DFT results

We ran r²SCAN on monoclinic lanthanum indium bismuth selenide (LaIn2BiSe4) in P2/m, no. 10 (biaxial ε∥ = +1.2%, (010) plane) and found that its a is 7.576 Å, its b is 4.293 Å, its unit-cell parameter c is 8.056 Å, its ρ is 5.968 g cm⁻³, its mean nearest-neighbour distance is 3.071 Å and its smallest first-neighbour distance of indium is 3.281 Å.
When orthorhombic LaNi intermetallic in Cmcm, no. 63 is calculated with r²SCAN, the a is 3.823 Å, the b is 11.01 Å, the unit-cell parameter c is 4.323 Å, the ρ is 7.216 g cm⁻³, the mean nearest-neighbour distance is 2.827 Å and the smallest first-neighbour distance of lanthanum is 2.959 Å. Experimentally, it has a = 3.907, b = 10.81, c = 4.396 Å (on the paper's own axes).
When orthorhombic CdAg2GeS2Se2 in Fmm2, no. 42 is calculated with HSE06, the a is 8.041 Å, the b is 8.254 Å, the unit-cell parameter c is 12.00 Å, the ρ is 5.195 g cm⁻³ and the mean nearest-neighbour distance is 2.393 Å.
When body-centered cubic molybdenum is calculated with r²SCAN, the a is 3.155 Å, the ρ is 10.15 g cm⁻³, the mean nearest-neighbour distance is 2.732 Å and the smallest separation between any molybdenum atom and another atom is 2.732 Å. When it is measured, a = 3.147 Å (bcc, high-purity compact metal) and the density is 10.28 g/cm³ (bcc, 293 K).
When hexagonal tungsten niobium sulfide (WNb2S6) in P-6m2, no. 187 (under an applied pressure of 1 GPa) is calculated with r²SCAN+D3(BJ), the a is 3.263 Å, the unit-cell parameter c is 18.42 Å, the ρ is 5.493 g cm⁻³, the mean nearest-neighbour distance is 2.442 Å, the smallest first-neighbour distance of sulfur is 2.424 Å and the maximum distance from S to its first-shell neighbors is 2.457 Å.
When Sr2Ti2Sb2OF2 in I4/mmm is calculated with r²SCAN, the a is 4.099 Å, the unit-cell parameter c is 21.07 Å, the ρ is 5.335 g cm⁻³, the mean nearest-neighbour distance is 2.424 Å, the smallest first-neighbour distance of strontium is 2.480 Å and the maximum distance from Sr to its first-shell neighbors is 2.480 Å. Measurements on it find a = 4.109 Å.
We ran HSE06+D3 on monoclinic C6Br4O6Ru2 in C2/m, no. 12 (under an applied pressure of 2 GPa) and found that its a is 10.29 Å, its b is 7.186 Å, its unit-cell parameter c is 9.099 Å, its ρ is 3.565 g cm⁻³, its mean nearest-neighbour distance is 1.532 Å and its smallest first-neighbour distance of bromine is 2.538 Å.
When tetragonal SrMnSn intermetallic in P4/nmm, no. 129 (under an applied pressure of 1.5 GPa) is calculated with r²SCAN, the a is 4.633 Å, the unit-cell parameter c is 7.600 Å, the ρ is 5.320 g cm⁻³, the mean nearest-neighbour distance is 3.011 Å, the smallest first-neighbour distance of tin is 2.822 Å and the maximum distance from Sn to its first-shell neighbors is 2.822 Å. In experiments on SrMnSn (P4/nmm) at ambient pressure, a = 4.65, c = 7.74 Å (diffraction).
We ran r²SCAN on tetragonal TiPd2 intermetallic in I4/mmm, no. 139 and found that its a is 3.248 Å, its unit-cell parameter c is 8.691 Å, its ρ is 9.442 g cm⁻³, its mean nearest-neighbour distance is 2.672 Å, its smallest first-neighbour distance of palladium is 2.672 Å and its maximum distance from Pd to its first-shell neighbors is 3.248 Å. Measurements on it find a = 3.24, c = 8.48 Å (MoSi2 type).
We ran r²SCAN on ε-titanium monoxide (biaxial ε∥ = +1.5%, (0001) plane) and found that its a is 5.052 Å, its unit-cell parameter c is 2.841 Å, its ρ is 5.066 g cm⁻³, its mean nearest-neighbour distance is 2.024 Å, its smallest first-neighbour distance of titanium is 1.982 Å and its maximum distance from Ti to its first-shell neighbors is 2.107 Å. Experiment gives TiO (NaCl type, Fm-3m) a density of 4.93 g/cm³ (vacancies on both sublattices). Experiment gives unstrained TiO (P-62m) a = 4.994, c = 2.877 Å (single crystal, X-ray diffraction).
When hexagonal Ti4GeC2P in P-6m2, no. 187 (-0.5% uniaxial deformation along [11-20]) is calculated with r²SCAN, the a is 3.142 Å, the unit-cell parameter c is 12.17 Å, the ρ is 5.109 g cm⁻³, the mean nearest-neighbour distance is 2.261 Å, the smallest first-neighbour distance of germanium is 2.742 Å and the maximum distance from Ge to its first-shell neighbors is 2.743 Å.
When orthorhombic WTi2Al3 intermetallic in Amm2, no. 38 is calculated with r²SCAN, the a is 4.023 Å, the b is 3.756 Å, the unit-cell parameter c is 12.41 Å, the ρ is 6.382 g cm⁻³, the mean nearest-neighbour distance is 2.750 Å and the smallest first-neighbour distance of tungsten is 2.746 Å.